Calculated properties

Calculations on Ca3AsBr3 (space group Pm-3m) with DD-r²SCANH yield a calculated Eg (direct) of 3.133 eV.

With PBEsol0, we obtain for Al2GaN3 (space group P-3m1) a calculated Eg (direct) of 5.961 eV. In experiments on Al2GaN3 (alloy, P63mc), the band gap is 4.87 eV (film, optical transmittance and reflectance).